First-principles data

formula; space group; case; expt.; theory; average volume per atom [Å3/atom]
VSn2S3Se3; R3; +1.2% biaxial strain in the (0001) plane; -; rVV10; 24.2
Ta2Ni; Fmmm; -; Ta2Ni (I4/mcm): volume = 15.55 Å³/atom (diffraction); DFT-HSE06; 15.4